Relaxed structures from a DFT study of interstitial Fe in InSe (R3m)

They can include metastable forms and reference structures, such as a clean host or a free molecule. Learned potentials proposed many of the starting structures, and made any amorphous part.

A periodic cell (FeIn24Se24, charge +2, atomic moments summing to 3.8 μB), relaxed in r2SCAN+rVV10 with forces of up to 0.16 eV/Å left:
49
Lattice="-8.0384 2.3205 -8.4174 -2.0096 -8.1217 -8.4174 -10.048 1.1602 8.4174" pbc="T T T"
In -10.022 -5.801 -14.073
Se -10.05 -3.464 -12.832
Se -6.045 -5.853 -9.791
Se -10.066 -5.808 -9.78
Se -8.087 -2.327 -9.783
Se -12.167 -2.243 -9.644
In -16.054 -4.672 -8.477
In -12.081 -4.684 -8.479
In -8.041 -4.659 -8.535
In -10.01 -1.137 -8.438
In -14.054 -1.148 -8.072
In -8.046 -4.679 -5.761
In -3.991 -4.692 -5.777
In -6.035 -1.109 -5.796
In -16.07 -4.629 -5.672
In -12.051 -4.632 -5.678
In -10.081 -1.143 -5.614
In -12.055 2.281 -5.616
In -14.059 -1.154 -5.314
Se -14.06 -5.792 -4.391
Se -10.028 -5.794 -4.429
Se -6.012 -5.73 -4.395
Se -7.938 -2.376 -4.424
Se -4.127 -2.389 -4.42
Se -6.004 1.13 -4.406
Se -10.016 1.167 -4.352
Se -16.137 -2.363 -4.299
Se -11.984 -2.378 -4.281
Se -14.079 1.248 -4.28
Fe -5.986 -3.392 -2.778
Se -14.086 -1.182 -1.37
Se -16.071 2.365 -1.359
Se -12.013 -4.666 -1.344
Se -7.881 -4.553 -1.259
Se -1.993 -1.157 -1.289
Se -10.092 -1.147 -1.324
Se -12.063 2.273 -1.321
Se -6.019 -1.279 -1.228
In -16.102 0.011 -0.159
In -14.072 -3.518 -0.143
In -10.056 -3.45 -0.057
In -8.099 0.007 -0.062
In -12.026 -6.954 -0.023
In -12.127 -0.043 -0.026
In -3.974 0.013 -0.016
In -10.027 -3.491 2.744
In -8.034 -0.001 2.74
In -12.026 0.015 2.786
Se -10.036 -1.174 4.025

A periodic cell (FeIn24Se24, charge +4), relaxed in r2SCAN+rVV10 with forces of up to 0.19 eV/Å left:
49
Lattice="-8.0384 2.3205 -8.4174 -2.0096 -8.1217 -8.4174 -10.048 1.1602 8.4174" pbc="T T T"
In -10.093 -5.857 -13.992
Se -10.035 -3.534 -12.727
Se -10.042 -5.804 -9.692
Se -6.009 -5.818 -9.697
Se -12.067 -2.34 -9.678
Se -8.036 -2.307 -9.705
In -16.065 -4.66 -8.462
In -12.08 -4.687 -8.464
In -19.998 -4.598 -8.38
In -8.022 -4.636 -8.447
In -10.056 -1.324 -8.352
In -14.07 -1.168 -8.405
In -7.97 -4.606 -5.652
In -18.133 -1.275 -5.659
In -16.179 -4.665 -5.64
In -11.966 -4.708 -5.645
In -3.929 -4.683 -5.63
In -14.073 -1.183 -5.622
In -6.039 -1.072 -5.628
In -12.08 2.329 -5.55
In -10.039 -1.204 -5.543
Se -14.056 -6.027 -4.353
Se -5.969 -5.749 -4.35
Se -12.083 -2.407 -4.358
Se -16.086 -2.349 -4.352
Se -9.967 -5.784 -4.337
Se -7.958 -2.32 -4.33
Se -3.803 -2.216 -4.299
Se -14.12 1.139 -4.342
Se -10.086 1.123 -4.322
Se -6.05 1.165 -4.276
Se -14.183 -1.234 -1.428
Se -9.98 -1.212 -1.404
Se -12.068 2.414 -1.428
Se -12.07 -4.654 -1.281
Se -8.034 -4.651 -1.257
Se -6.036 -1.181 -1.28
Se -16.08 2.31 -1.292
Se -2.037 -1.185 -1.122
In -12.096 -0.008 -0.531
In -10.05 -3.475 -0.057
In -8.06 -0.011 -0.053
In -14.066 -3.47 -0.029
In -16.065 -0.008 -0.031
In -4.161 0.056 0.06
In -12.141 -0.002 2.242
In -7.988 0.083 2.758
Se -10.236 -1.07 3.927
Fe -11.978 -0.01 4.994

A periodic cell (FeIn24Se24, charge +4, atomic moments summing to 3.8 μB), relaxed in r2SCAN+rVV10 with forces of up to 0.15 eV/Å left:
49
Lattice="-8.0384 2.3205 -8.4174 -2.0096 -8.1217 -8.4174 -10.048 1.1602 8.4174" pbc="T T T"
In -10.032 -5.806 -14.078
Se -10.046 -3.477 -12.85
Se -10.055 -5.798 -9.762
Se -6.037 -5.847 -9.77
Se -8.077 -2.326 -9.761
Se -12.148 -2.259 -9.651
In -16.034 -4.66 -8.497
In -12.075 -4.678 -8.477
In -8.032 -4.655 -8.527
In -10.022 -1.138 -8.45
In -14.035 -1.144 -8.092
In -6.034 -1.118 -5.774
In -8.058 -4.684 -5.733
In -4.001 -4.69 -5.749
In -16.073 -4.63 -5.675
In -12.072 -4.645 -5.655
In -10.091 -1.15 -5.611
In -12.062 2.281 -5.614
In -14.071 -1.161 -5.318
Se -14.083 -5.8 -4.379
Se -10.046 -5.805 -4.423
Se -6.026 -5.741 -4.388
Se -7.955 -2.377 -4.424
Se -4.126 -2.389 -4.393
Se -6.016 1.137 -4.423
Se -10.023 1.163 -4.363
Se -16.15 -2.367 -4.312
Se -11.997 -2.381 -4.283
Se -14.086 1.236 -4.286
Fe -5.996 -3.374 -2.794
Se -14.075 -1.179 -1.354
Se -16.053 2.362 -1.354
Se -12.008 -4.657 -1.335
Se -7.879 -4.548 -1.276
Se -1.988 -1.159 -1.297
Se -10.074 -1.133 -1.328
Se -12.044 2.281 -1.328
Se -6.023 -1.263 -1.238
In -16.089 0.01 -0.156
In -12.024 -6.96 -0.055
In -14.064 -3.51 -0.134
In -10.037 -3.437 -0.084
In -8.086 0.015 -0.065
In -12.108 -0.029 -0.041
In -3.973 0.001 -0.028
In -10.03 -3.49 2.736
In -12.028 0.017 2.792
In -8.044 -0.009 2.758
Se -10.048 -1.186 4.026

A periodic cell (FeIn24Se24, atomic moments summing to 2 μB), relaxed in r2SCAN+rVV10:
49
Lattice="-8.0384 2.3205 -8.4174 -2.0096 -8.1217 -8.4174 -10.048 1.1602 8.4174" pbc="T T T"
In -10.063 -5.824 -14.061
Se -10.062 -3.486 -12.827
Se -10.041 -5.789 -9.742
Se -6.041 -5.812 -9.717
Se -12.061 -2.336 -9.687
Se -8.024 -2.313 -9.69
In -16.086 -4.638 -8.455
In -12.048 -4.666 -8.439
In -8.042 -4.64 -8.438
In -10.044 -1.157 -8.44
In -8.05 2.296 -8.418
In -12.04 -4.657 -5.659
In -16.081 -4.64 -5.675
In -8.035 -4.638 -5.654
In -14.077 -1.165 -5.663
In -10.034 -1.147 -5.663
In -4.047 -4.534 -5.551
In -5.88 -1.247 -5.588
Se -14.064 -5.788 -4.389
Se -10.037 -5.789 -4.356
Se -6.025 -5.814 -4.382
Se -16.094 -2.319 -4.396
Se -12.043 -2.327 -4.408
Se -8.012 -2.306 -4.415
Se -6.019 1.134 -4.415
Se -14.073 1.172 -4.415
Se -10.056 1.152 -4.36
Se -3.994 -2.329 -4.023
Se -14.059 -1.183 -1.656
Se -12.077 -4.66 -1.269
Se -8.057 -4.635 -1.313
Se -6.049 -1.155 -1.281
Se -2.006 -1.164 -1.302
Se -10.062 -1.142 -1.279
Se -16.087 2.291 -1.264
Se -12.059 2.332 -1.311
In -14.095 -3.387 -0.131
In -15.94 -0.093 -0.104
In -12.171 -0.024 -0.143
In -10.064 -3.475 -0.031
In -6.05 -3.488 -0.029
In -8.052 0.031 -0.026
In -4.017 -0.011 -0.031
Fe -14.009 -1.193 1.365
In -10.066 -3.474 2.747
In -8.043 0.038 2.751
In -4.005 -0.006 2.751
In -12.157 -0.028 2.869
Se -10.047 -1.144 4.004

A periodic cell (FeIn24Se24, atomic moments summing to 3.5 μB), relaxed in r2SCAN+rVV10 with forces of up to 0.13 eV/Å left:
49
Lattice="-8.0384 2.3205 -8.4174 -2.0096 -8.1217 -8.4174 -10.048 1.1602 8.4174" pbc="T T T"
In -10.061 -5.819 -14.084
Se -10.067 -3.488 -12.819
Se -6.036 -5.93 -9.756
Se -10.053 -5.842 -9.74
Se -8.068 -2.364 -9.742
Se -12.115 -2.283 -9.693
In -12.053 -4.658 -8.467
In -8.003 -4.711 -8.511
In -4.077 -4.716 -8.491
In -10.042 -1.106 -8.48
In -16.07 -4.671 -8.438
In -14.037 -1.15 -8.221
In -6.021 -1.13 -5.766
In -7.988 -4.7 -5.728
In -4.035 -4.667 -5.701
In -12.034 -4.622 -5.678
In -10.058 -1.105 -5.685
In -16.061 -4.635 -5.645
In -14.035 -1.111 -5.46
Se -7.973 -2.364 -4.465
Se -14.03 -5.786 -4.389
Se -10.015 -5.802 -4.437
Se -11.991 -2.335 -4.353
Se -4.062 -2.316 -4.417
Se -6.02 1.139 -4.412
Se -10.029 1.152 -4.369
Se -16.092 -2.339 -4.334
Se -14.015 1.236 -4.332
Se -6.003 -5.495 -4.154
Fe -6.204 -3.34 -2.787
Se -6.101 -1.295 -1.395
Se -1.922 -1.167 -1.417
Se -12.054 -4.655 -1.301
Se -14.072 -1.206 -1.326
Se -10.093 -1.184 -1.315
Se -16.058 2.337 -1.338
Se -12.06 2.294 -1.293
Se -8.001 -4.597 -1.216
In -8.076 -0.051 -0.058
In -16.092 -0.009 -0.125
In -10.088 -3.473 0.001
In -4.005 -0.192 -0.025
In -12.094 -0.036 -0.016
In -7.991 -0.027 2.747
In -10.044 -3.485 2.786
In -12.033 0.012 2.783
In -3.95 0.189 2.797
Se -10.018 -1.153 4.034
In -10.041 1.14 8.376

A periodic cell (FeIn24Se24, charge -2), relaxed in r2SCAN+rVV10 with forces of up to 0.28 eV/Å left:
49
Lattice="-8.0384 2.3205 -8.4174 -2.0096 -8.1217 -8.4174 -10.048 1.1602 8.4174" pbc="T T T"
In -10.093 -5.789 -14.091
Se -10.017 -3.492 -12.769
Se -12.102 -2.442 -10.153
Se -10.069 -5.807 -9.668
Se -6.014 -5.913 -9.585
Se -8.067 -2.29 -9.631
In -8.044 -4.652 -8.452
In -12.023 -4.463 -8.454
In -10.226 -1.078 -8.511
In -16.056 -4.603 -8.423
In -4.043 -4.666 -8.332
In -6.059 -1.17 -8.33
In -12.04 -4.562 -5.661
In -8.065 -4.647 -5.673
In -14.09 -1.161 -5.673
In -10.011 -1.138 -5.722
In -16.088 -4.595 -5.646
In -18.057 -1.183 -5.64
In -4.036 -4.588 -5.509
In -6.004 -1.182 -5.507
Se -10.066 -5.788 -4.361
Se -6.085 -5.839 -4.383
Se -14.05 -5.727 -4.39
Se -8.082 -2.357 -4.355
Se -12.034 -2.255 -4.376
Se -10.059 1.16 -4.367
Se -6.046 1.216 -4.377
Se -16.067 -2.317 -4.311
Se -14.041 1.135 -4.324
Se -4.026 -2.318 -4.027
Se -1.918 -1.098 -1.675
Fe -4.018 -2.384 -1.58
Se -6.155 -1.154 -1.627
Se -7.96 -4.613 -1.252
Se -12.059 -4.615 -1.21
Se -14.086 -1.179 -1.188
Se -10.036 -1.131 -1.168
Se -16.056 2.302 -1.213
Se -12.031 2.292 -1.178
In -4.04 -0.277 -0.062
In -0.117 -0.077 -0.05
In -9.989 -3.498 -0.003
In -5.839 -3.4 -0.05
In -7.89 -0.026 0.008
In -12.073 -0.023 0.103
In -4.038 -0.028 2.717
In -7.981 -0.002 2.795
In -12.107 -0.017 2.918
Se -9.999 -1.174 4.045

A periodic cell (FeIn24Se24, charge -2, atomic moments summing to 2.2 μB), relaxed in r2SCAN+rVV10 with forces of up to 0.18 eV/Å left:
49
Lattice="-8.0384 2.3205 -8.4174 -2.0096 -8.1217 -8.4174 -10.048 1.1602 8.4174" pbc="T T T"
In -10.106 -5.807 -14.052
Se -10.029 -3.472 -12.791
Se -12.261 -2.514 -10.182
Se -10.032 -5.807 -9.697
Se -6.036 -5.905 -9.604
Se -8.159 -2.265 -9.604
In -11.969 -4.483 -8.463
In -4.046 -4.686 -8.378
In -16.041 -4.591 -8.423
In -8.037 -4.622 -8.442
In -6.095 -1.182 -8.376
In -10.316 -1.128 -8.311
In -12.055 -4.579 -5.674
In -8.072 -4.649 -5.67
In -14.059 -1.187 -5.695
In -4.071 -4.665 -5.57
In -16.085 -4.623 -5.643
In -6.099 -1.202 -5.57
In -9.85 -1.139 -5.548
Se -14.051 -5.752 -4.365
Se -10.079 -5.798 -4.368
Se -12.016 -2.278 -4.387
Se -14.051 1.123 -4.372
Se -6.05 1.169 -4.38
Se -6.108 -5.807 -4.349
Se -16.08 -2.323 -4.339
Se -4.021 -2.313 -4.252
Se -10.071 1.232 -4.284
Se -7.942 -2.478 -4.189
Se -1.788 -1.07 -1.664
Fe -3.877 -2.336 -1.589
Se -6.216 -1.096 -1.543
Se -7.979 -4.606 -1.265
Se -12.048 -4.619 -1.237
Se -14.111 -1.192 -1.215
Se -10.055 -1.126 -1.217
Se -16.056 2.312 -1.207
Se -12.018 2.309 -1.193
In -5.819 -3.39 -0.066
In -9.992 -3.484 -0.022
In -4.013 -0.258 -0.012
In -12.088 -0.012 0.048
In -7.987 0.025 0.023
In -0.058 -0.03 -0.009
In -4.019 0.011 2.75
In -10.025 -3.493 2.757
In -12.055 0.02 2.846
In -8.004 0 2.797
Se -10.015 -1.172 4.041

A periodic cell (FeIn24Se24, charge -2, atomic moments summing to 3.5 μB), relaxed in r2SCAN+rVV10 with forces of up to 0.12 eV/Å left:
49
Lattice="-8.0384 2.3205 -8.4174 -2.0096 -8.1217 -8.4174 -10.048 1.1602 8.4174" pbc="T T T"
In -10.082 -5.817 -14.1
Se -10.044 -3.476 -12.864
Se -5.957 -5.966 -9.669
Se -10.024 -5.834 -9.74
Se -7.939 -2.383 -9.673
Se -11.999 -2.283 -9.639
In -7.957 -4.762 -8.475
In -12.065 -4.696 -8.498
In -9.929 -1.101 -8.469
In -15.996 -4.736 -8.412
In -4.042 -4.642 -8.402
In -14.034 -1.142 -8.299
In -7.985 -4.757 -5.699
In -12.072 -4.665 -5.722
In -5.904 -1.173 -5.724
In -10.079 -1.05 -5.696
In -16.029 -4.645 -5.623
In -4.107 -4.61 -5.586
In -14.079 -1.13 -5.537
Se -10.06 -5.842 -4.463
Se -8.037 -2.353 -4.548
Se -16.16 -2.301 -4.4
Se -12.01 -2.315 -4.438
Se -10.115 1.231 -4.425
Se -6.029 1.15 -4.43
Se -14.007 -5.696 -4.317
Se -14.123 1.15 -4.323
Se -4.32 -2.446 -4.055
Se -6.061 -5.519 -4.04
Fe -6.306 -3.289 -2.698
Se -9.922 -1.357 -1.671
Se -1.832 -1.214 -1.485
Se -6.139 -1.196 -1.351
Se -12.054 2.409 -1.448
Se -12.086 -4.677 -1.252
Se -16.003 2.288 -1.297
Se -8.047 -4.675 -1.223
Se -13.807 -1.157 -1.2
In -10.08 -3.418 -0.084
In -15.886 -0.061 -0.075
In -8.258 -0.053 -0.066
In -3.934 -0.319 0.002
In -11.531 0.143 0.007
In -18.047 3.418 -0.05
In -10.086 -3.385 2.708
In -8.125 -0.077 2.728
In -12.423 0.084 2.712
In -4.165 0.25 2.78
Se -10.206 -1.096 3.957

A periodic cell (FeIn24Se24, charge -4), relaxed in r2SCAN+rVV10:
49
Lattice="-8.0384 2.3205 -8.4174 -2.0096 -8.1217 -8.4174 -10.048 1.1602 8.4174" pbc="T T T"
In -10.088 -5.902 -14.103
Se -10.035 -3.524 -12.906
Se -12.086 -2.44 -9.972
Se -10.008 -5.803 -9.704
Se -6.017 -5.71 -9.727
Se -8.164 -2.203 -9.61
In -12.121 -4.663 -8.562
In -16.002 -4.703 -8.469
In -10.421 -0.844 -8.453
In -8.018 -4.553 -8.436
In -6.045 -1.205 -8.38
In -13.897 -1.162 -8.337
In -12.129 -4.631 -5.776
In -9.776 -1.519 -5.759
In -16.035 -4.632 -5.684
In -8.048 -4.522 -5.65
In -4.189 -4.771 -5.607
In -6.032 -1.3 -5.568
In -13.998 -1.101 -5.577
Se -10.107 -5.83 -4.557
Se -13.935 1.291 -4.575
Se -9.964 0.916 -4.465
Se -5.981 1.145 -4.452
Se -14.05 -5.732 -4.41
Se -16.105 -2.287 -4.449
Se -12.04 -2.348 -4.433
Se -6.143 -5.499 -3.988
Se -4.401 -2.618 -3.95
Se -7.747 -2.556 -3.93
Fe -6.122 -3.572 -2.529
Se -10.005 -1.248 -1.551
Se -1.936 -0.973 -1.587
Se -6.05 -1.273 -1.454
Se -12.088 2.34 -1.476
Se -8.033 -4.674 -1.28
Se -12.059 -4.595 -1.235
Se -16.067 2.297 -1.238
Se -13.944 -1.036 -1.149
In -8.065 -0.108 -0.178
In -10.012 -3.398 -0.069
In -4.024 -0.08 -0.053
In -0.062 -0.009 -0.059
In -14.097 -3.398 0.016
In -11.68 0.152 0.106
In -8.065 -0.049 2.616
In -10.072 -3.41 2.716
In -3.675 0.308 2.77
In -12.417 -0.12 2.871
Se -10.035 -1.124 3.981

A periodic cell (FeIn24Se24, charge -4, atomic moments summing to 2.2 μB), relaxed in r2SCAN+rVV10 with forces of up to 0.18 eV/Å left:
49
Lattice="-8.0384 2.3205 -8.4174 -2.0096 -8.1217 -8.4174 -10.048 1.1602 8.4174" pbc="T T T"
In -10.077 -5.846 -14.14
Se -10.021 -3.501 -12.933
Se -12.078 -2.618 -10.138
Se -10.058 -5.803 -9.692
Se -5.993 -5.644 -9.669
Se -8.159 -2.223 -9.664
In -12.153 -4.638 -8.531
In -8.09 -4.537 -8.455
In -10.443 -1.086 -8.479
In -15.969 -4.607 -8.436
In -6.018 -1.212 -8.42
In -13.334 -0.832 -8.133
In -12.091 2.14 -5.79
In -8.014 -4.679 -5.675
In -12.119 -4.587 -5.732
In -9.83 -1.34 -5.683
In -16.076 -4.637 -5.636
In -4.062 -4.558 -5.585
In -5.883 -1.295 -5.616
In -14.218 -1.251 -5.55
Se -6.041 -5.981 -4.503
Se -10.097 -5.821 -4.491
Se -10.055 1.105 -4.468
Se -14.044 -5.711 -4.355
Se -12.03 -2.305 -4.397
Se -6.059 1.121 -4.448
Se -14.126 1.169 -4.412
Se -16.286 -2.346 -4.298
Se -7.816 -2.562 -4.156
Se -4.37 -2.585 -3.854
Fe -5.985 -3.361 -2.216
Se -9.882 -1.283 -1.597
Se -1.978 -1.077 -1.421
Se -6.061 -0.951 -1.422
Se -12.107 2.294 -1.413
Se -7.904 -4.662 -1.337
Se -12.039 -4.6 -1.269
Se -13.921 -1.062 -1.197
Se -16.028 2.323 -1.229
In -9.883 -3.469 -0.151
In -8.126 -0.041 -0.066
In -3.994 0.062 -0.145
In -14 -3.354 0.032
In -11.62 0.072 0.055
In -10.068 -3.401 2.649
In -8.19 -0.052 2.714
In -12.518 0.001 2.77
Se -10.214 -1.127 3.972
In -10.049 1.164 8.342

A periodic cell (FeIn24Se24, charge -3, atomic moments summing to 1.5 μB), relaxed in r2SCAN+rVV10 with forces of up to 0.20 eV/Å left:
49
Lattice="-8.0384 2.3205 -8.4174 -2.0096 -8.1217 -8.4174 -10.048 1.1602 8.4174" pbc="T T T"
In -10.087 -5.847 -14.144
Se -10.006 -3.508 -12.921
Se -12.092 -2.594 -10.228
Se -10.057 -5.775 -9.683
Se -6.022 -5.641 -9.66
Se -8.19 -2.206 -9.651
In -12.162 -4.591 -8.557
In -10.512 -1.07 -8.524
In -16.005 -4.61 -8.441
In -8.099 -4.51 -8.421
In -6.077 -1.178 -8.418
In -13.455 -0.892 -8.177
In -12.056 2.144 -5.802
In -16.084 -4.66 -5.651
In -12.113 -4.599 -5.744
In -9.812 -1.364 -5.713
In -8.021 -4.668 -5.64
In -4.036 -4.582 -5.6
In -6.006 -1.265 -5.606
In -14.161 -1.246 -5.524
Se -6.023 -5.98 -4.518
Se -10.105 -5.81 -4.46
Se -10.051 1.087 -4.471
Se -14.051 -5.774 -4.397
Se -12.02 -2.332 -4.391
Se -6.067 1.139 -4.432
Se -14.092 1.177 -4.42
Se -16.236 -2.374 -4.316
Se -7.719 -2.61 -4.049
Se -4.295 -2.506 -3.96
Fe -5.929 -3.32 -2.29
Se -9.976 -1.218 -1.468
Se -1.979 -1.059 -1.452
Se -6.049 -0.939 -1.432
Se -12.119 2.27 -1.378
Se -12.033 -4.586 -1.274
Se -7.851 -4.627 -1.283
Se -16.048 2.332 -1.256
Se -14.01 -1.078 -1.226
In -3.982 0.064 -0.155
In -12.073 -6.95 -0.083
In -9.89 -3.479 -0.127
In -8.095 -0.01 -0.067
In -14.018 -3.376 0.023
In -11.84 0.035 0.049
In -10.04 -3.441 2.665
In -8.126 -0.024 2.716
In -12.328 -0.097 2.852
Se -10.092 -1.168 4.016

A periodic cell (FeIn24Se24, charge -3, atomic moments summing to 2.8 μB), relaxed in r2SCAN+rVV10 with forces of up to 0.15 eV/Å left:
49
Lattice="-8.0384 2.3205 -8.4174 -2.0096 -8.1217 -8.4174 -10.048 1.1602 8.4174" pbc="T T T"
In -10.092 -5.879 -14.194
Se -10.043 -3.545 -12.951
Se -12.069 -2.564 -10.329
Se -6.03 -5.689 -9.674
Se -8.167 -2.231 -9.717
Se -10.078 -5.749 -9.64
In -10.489 -1.071 -8.592
In -12.136 -4.472 -8.528
In -6.128 -1.167 -8.476
In -16.041 -4.554 -8.41
In -8.079 -4.497 -8.429
In -13.457 -0.891 -8.141
In -9.872 -1.472 -5.761
In -12.048 2.089 -5.781
In -4.05 -4.695 -5.688
In -12.105 -4.526 -5.711
In -18.016 -1.2 -5.694
In -6.17 -1.241 -5.674
In -16.119 -4.627 -5.619
In -8.051 -4.606 -5.642
In -14.39 -1.195 -5.513
Se -6.036 -5.981 -4.547
Se -10.022 1.018 -4.507
Se -14.064 -5.782 -4.398
Se -10.104 -5.767 -4.427
Se -12.151 -2.275 -4.396
Se -6.094 1.111 -4.448
Se -4.103 -2.4 -4.342
Se -14.056 1.217 -4.299
Se -16.324 -2.464 -4.121
Se -7.626 -2.621 -3.982
Fe -5.848 -3.274 -2.31
Se -1.998 -1.034 -1.518
Se -6.04 -0.909 -1.454
Se -11.989 -4.585 -1.301
Se -7.827 -4.611 -1.294
Se -14.062 -1.125 -1.276
Se -16.028 2.342 -1.295
Se -10.029 -1.152 -1.234
Se -12.095 2.234 -1.211
In -9.851 -3.524 -0.054
In -3.972 0.038 -0.136
In -14.02 -3.445 -0.042
In -8.007 0.027 0.002
In -12.064 -0.054 0.083
In -8.004 -0.006 2.785
In -12.087 -0.037 2.881
Se -10.018 -1.193 4.038
In -10.07 1.159 8.278

A periodic cell (FeIn24Se24, charge -1, atomic moments summing to 2.7 μB), relaxed in r2SCAN+rVV10:
49
Lattice="-8.0384 2.3205 -8.4174 -2.0096 -8.1217 -8.4174 -10.048 1.1602 8.4174" pbc="T T T"
In -10.045 -5.81 -14.049
Se -10.077 -3.483 -12.807
Se -10.036 -5.783 -9.742
Se -6.043 -5.819 -9.746
Se -12.062 -2.339 -9.651
Se -8.012 -2.316 -9.686
In -16.074 -4.645 -8.477
In -12.053 -4.683 -8.437
In -20.074 -4.638 -8.4
In -8.023 -4.644 -8.444
In -10.021 -1.157 -8.438
In -16.078 -4.68 -5.7
In -12.036 -4.688 -5.662
In -8.022 -4.647 -5.654
In -10.013 -1.164 -5.668
In -14.09 -1.171 -5.635
In -4.056 -4.412 -5.464
In -5.784 -1.315 -5.527
Se -14.065 -5.793 -4.388
Se -6.021 -5.819 -4.37
Se -16.132 -2.348 -4.444
Se -12.034 -2.342 -4.436
Se -8.005 -2.318 -4.415
Se -10.048 1.144 -4.376
Se -6.015 1.117 -4.424
Se -14.073 1.192 -4.441
Se -10.03 -5.789 -4.346
Se -4.03 -2.322 -3.726
Se -14.063 -1.173 -1.939
Se -12.074 -4.662 -1.29
Se -8.055 -4.615 -1.291
Se -10.072 -1.13 -1.293
Se -1.97 -1.146 -1.264
Se -16.083 2.296 -1.265
Se -12.052 2.345 -1.345
Se -6.06 -1.144 -1.241
In -14.099 -3.277 -0.23
In -15.832 -0.14 -0.173
In -12.281 -0.057 -0.237
In -10.091 -3.454 -0.04
In -6.05 -3.482 0.002
In -8.082 0.042 -0.018
In -4.004 0.008 -0.032
Fe -13.992 -1.203 1.357
In -10.108 -3.465 2.74
In -3.993 0.009 2.744
In -8.071 0.045 2.755
In -12.269 -0.105 2.974
Se -10.05 -1.156 4.026

A periodic cell (FeIn24Se24, charge +1, atomic moments summing to 2.9 μB), relaxed in r2SCAN+rVV10 with forces of up to 0.14 eV/Å left:
49
Lattice="-8.0384 2.3205 -8.4174 -2.0096 -8.1217 -8.4174 -10.048 1.1602 8.4174" pbc="T T T"
In -10.027 -5.803 -14.081
Se -10.052 -3.469 -12.834
Se -10.066 -5.811 -9.762
Se -6.043 -5.844 -9.784
Se -8.087 -2.323 -9.772
Se -12.178 -2.247 -9.682
In -12.078 -4.654 -8.476
In -8.04 -4.654 -8.526
In -16.058 -4.641 -8.491
In -10.051 -1.156 -8.446
In -14.051 -1.167 -8.101
In -3.991 -4.666 -5.764
In -6.029 -1.125 -5.783
In -8.026 -4.68 -5.749
In -16.071 -4.625 -5.686
In -12.047 -4.645 -5.676
In -10.047 -1.17 -5.623
In -14.041 -1.159 -5.349
Se -14.066 -5.791 -4.395
Se -10.017 -5.794 -4.42
Se -5.992 -5.721 -4.386
Se -7.922 -2.39 -4.407
Se -4.13 -2.383 -4.402
Se -6.004 1.134 -4.415
Se -10.015 1.153 -4.374
Se -16.13 -2.352 -4.319
Se -11.977 -2.383 -4.288
Se -14.067 1.239 -4.3
Fe -6.024 -3.381 -2.748
Se -14.078 -1.174 -1.357
Se -16.074 2.365 -1.358
Se -12.021 -4.663 -1.34
Se -7.892 -4.549 -1.268
Se -2.005 -1.161 -1.289
Se -10.084 -1.147 -1.31
Se -12.061 2.281 -1.309
Se -6.027 -1.294 -1.233
In -14.072 -3.515 -0.128
In -10.04 -3.466 -0.064
In -16.101 0.016 -0.145
In -8.074 -0.005 -0.056
In -12.039 -6.959 -0.031
In -12.113 -0.033 -0.005
In -4.008 0.003 -0.021
In -10.037 -3.485 2.733
In -8.034 -0.001 2.742
In -12.066 -0.006 2.805
In -4.005 -0.002 2.793
Se -10.038 -1.171 4.025

A periodic cell (FeIn24Se24, charge +1, atomic moments summing to 4.3 μB), relaxed in r2SCAN+rVV10 with forces of up to 0.16 eV/Å left:
49
Lattice="-8.0384 2.3205 -8.4174 -2.0096 -8.1217 -8.4174 -10.048 1.1602 8.4174" pbc="T T T"
In -10.052 -5.807 -14.072
Se -10.061 -3.468 -12.826
Se -6.058 -5.861 -9.773
Se -10.064 -5.822 -9.765
Se -8.116 -2.312 -9.756
Se -12.184 -2.27 -9.701
In -12.082 -4.677 -8.483
In -8.046 -4.649 -8.525
In -10.088 -1.068 -8.463
In -16.066 -4.675 -8.432
In -14.035 -1.16 -8.105
In -4.007 -4.679 -5.756
In -6.046 -1.128 -5.759
In -8.043 -4.662 -5.746
In -12.048 -4.612 -5.683
In -16.072 -4.642 -5.633
In -10.016 -1.119 -5.645
In -14.038 -1.152 -5.348
Se -14.037 -5.791 -4.386
Se -10.032 -5.803 -4.444
Se -7.907 -2.408 -4.351
Se -4.072 -2.357 -4.434
Se -6.03 1.127 -4.392
Se -10.039 1.18 -4.353
Se -6.022 -5.657 -4.341
Se -16.126 -2.355 -4.299
Se -11.964 -2.353 -4.311
Se -14.053 1.243 -4.312
Fe -6.009 -3.426 -2.836
Se -1.964 -1.115 -1.392
Se -12.018 -4.658 -1.321
Se -6.03 -1.313 -1.289
Se -14.095 -1.185 -1.337
Se -10.084 -1.17 -1.331
Se -16.068 2.349 -1.327
Se -12.079 2.279 -1.308
Se -7.916 -4.587 -1.223
In -14.089 -3.533 -0.12
In -16.126 -0.003 -0.124
In -8.075 -0.024 -0.077
In -10.05 -3.463 -0.027
In -3.977 -0.056 -0.047
In -12.102 -0.043 -0.034
In -8.015 -0.014 2.726
In -10.032 -3.485 2.768
In -12.013 0.02 2.768
In -3.987 0.012 2.772
Se -10.021 -1.158 4.026
In -10.036 1.159 8.39
